CdZnS2 (P-4m2), +0.8% biaxial strain in the (110) plane
functional: PET-OMat-S (machine-learned potential)
volume: 23.2 Å^3/atom

CuO2 (R-3m)
functional: rev-vdW-DF2
volume: 10.0 Å^3/atom
measured: CuO2 (Fmmm): volume = 18.93 Å³/atom (diffraction)